Calculated properties

Q: What does HSE06 give for rhombohedral BiI3 (space group #148)?
A: The theoretical least direct gap is 3.09 eV.
In experiments on BiI3 (R-3), the smallest direct gap is 1.96 eV (single crystal, spectroscopic ellipsometry).

Task: estimate the r²SCAN result for Y3ScO6 (space group #148).
Answer: formation energy -3.9 eV per atom

Task: estimate the r²SCAN result for the (211) surface of Sc4Ru2ZnAl (space group P4/mmm).
Answer: work function 3.4 eV

Task: estimate the r²SCAN result for Tl5Fe8S10 (space group #87).
Answer: formation energy -0.5 eV per atom

Task: estimate the r²SCAN result for Zr8C3O2 (space group #12).
Answer: magnetic moment 0.0 μB per atom

Q: What does PBEsol give for SrHfTaVCo2RuSb4 (space group R3m)?
A: The magnetic moment is 0.0 μB per atom.

Q: What does an optimally tuned hybrid (PBE-based) give for monoclinic GaAlO3 (space group #12)?
A: The tuned share of exact exchange at short range is 32.2 % and the spread of the Wannier function that it's tuned on is 0.92 Å².

Task: estimate the r²SCAN result for TiW2C3 (space group #194).
Answer: formation energy -0.5 eV per atom

Q: What does DD-r²SCANH with spin-orbit coupling give for Ba(IO3)2·H2O (space group #2)?
A: The excess of the least direct gap over the band gap by DD-r2SCANH is 0.07 eV.

Q: What does r²SCAN, quasi-harmonic to first order give for CsVN2 (space group #227)?
A: The mean linear thermal expansion at 300 K by r2SCAN is 2.5 10⁻⁶/K, the mean linear thermal expansion from 300 to 1000 K by r2SCAN is 3.6 10⁻⁶/K, the mean Grüneisen parameter at 300 K by r2SCAN is 0.47 and the thermal pressure coefficient at 300 K by r2SCAN is 0.86 MPa/K.

Q: What does Boltzmann equation in the hybrid HSE06 give for CsTlCu2O2 (space group Pmmn) (temperature: 300)?
A: The mean lattice thermal conductivity in HSE06 at 300 K is 0.50 W/(m K), the lattice thermal conductivity in its worst direction at 300 K by the Boltzmann equation in HSE06 is 0.30 W/(m K), the ratio of the best direction's lattice thermal conductivity to the worst's at 300 K by the Boltzmann equation in HSE06 is 2.00, the mean width of the phonons, as a share of their frequency, at 300 K by the Boltzmann equation in HSE06 is 7.34 % and the share of the lattice thermal conductivity that is tunnelling between modes at 300 K by the Boltzmann equation in HSE06 is 33.45 %.

Q: What does Eliashberg theory (on r²SCAN's linear response, with PBEsol's spin-orbit correction) give for Ge4Te5 (space group #164) (spin-orbit: if heavy)?
A: The superconducting temperature by isotropic Eliashberg theory in r2SCAN, with any correction for spin-orbit coupling is 4.0 K, the superconducting temperature by anisotropic Eliashberg theory in r2SCAN, with any correction for spin-orbit coupling is 4.3 K, the electron-phonon coupling λ is 0.93, the logarithmic mean energy of the phonons that couple is 6.9 meV, the Sommerfeld coefficient γ in r2SCAN, with any correction for spin-orbit coupling is 24.31 mJ/(mol K²) and the London penetration depth without defects in r2SCAN, with any correction for spin-orbit coupling is 88 nm.